{"compound": "tetragonal Tl2TeCl4Br2", "space_group": "I4/mmm", "method": "PET-OMat-S (machine-learned potential)", "cell volume per atom [Å3/atom]": 32.7}
{"compound": "orthorhombic IrRuMo4WTa", "space_group": "Pmm2", "method": "HSE", "cell volume per atom [Å3/atom]": 15.4}
{"compound": "monoclinic PtCo2MoSi5", "space_group": "Cm", "method": "LDA", "calculated energy band gap [eV]": 0.00}
{"compound": "orthorhombic Ga3V2Ti", "space_group": "Cmmm", "method": "r²SCAN", "bulk modulus B [GPa]": 149}
{"compound": "N-niobium pentoxide", "system": "+1% biaxial strain parallel to (001)", "observed": "unstrained Nb2O5 (C2/c): volume = 11.91 Å³/atom (diffraction)", "method": "GGA-PBEsol", "cell volume per atom [Å3/atom]": 14.3}
{"compound": "monoclinic SnLa4SbTe2", "space_group": "P2/m", "system": "at the lattice parameters of La4SnAsTe2", "method": "MACE-MPA-0 (machine-learned potential)", "bulk modulus B [GPa]": 57}
{"compound": "CsCaP", "space_group": "P4/nmm", "method": "LDA", "effective mass of electrons [mₑ]": 0.49}
{"compound": "tetragonal InAu5", "space_group": "P4/mmm", "method": "r²SCAN", "calculated energy band gap [eV]": 0.00}
{"compound": "hexagonal boron triiodide (BI3)", "space_group": "P63/m", "method": "optB86b-vdW", "harmonic average of the effective mass of holes over crystal directions [mₑ]": 2.266}
{"compound": "tetragonal Ir6CrSc", "space_group": "P4/mmm", "method": "SevenNet-l3i5 (machine-learned potential)", "bulk modulus B [GPa]": 315}
{"compound": "rhombohedral LaCsS2", "space_group": "R-3m", "system": "+0.8% biaxial strain parallel to (11-20)", "method": "GGA-PBEsol", "remark": "doubtful", "effective mass of electrons [mₑ]": 0.56}
{"compound": "trigonal MoW4TaN6", "space_group": "P3m1", "method": "PET-MAD-S 1.6 (machine-learned potential)", "Hill shear modulus [GPa]": 79.25, "modulus of elasticity (Hill average) [GPa]": 217.3, "C11 [GPa]": 381.1, "C12 [GPa]": 208.2, "C13 [GPa]": 186.8, "C33 [GPa]": 654.9}
{"compound": "MgZnLa2In2", "space_group": "C2/m", "method": "HSE", "density of states N(E) averaged over approximately EF ± 0.4 eV [states/eV per atom]": 0.715}
{"compound": "FeB", "space_group": "P-6m2", "system": "-0.75% uniaxial strain along [1-100]", "method": "r²SCAN", "density of states N(E) averaged over approximately EF ± 0.2 eV [states/eV per atom]": 0.402, "average vF [10⁵ m/s]": 3.943, "E_strain [meV atom⁻¹]": 0.569, "uniaxial stress σ (positive in tension) [GPa]": -3.057}
{"compound": "orthorhombic MoTi3", "space_group": "Cmcm", "method": "PET-MAD-S 1.6 (machine-learned potential)", "remark": "doubtful: it relaxed to a cell whose proportions differ from the given one's by over 8%", "cell volume per atom [Å3/atom]": 16.6}
{"compound": "orthorhombic IrTa", "space_group": "Cmcm", "method": "GGA-PBEsol", "bulk modulus B [GPa]": 282}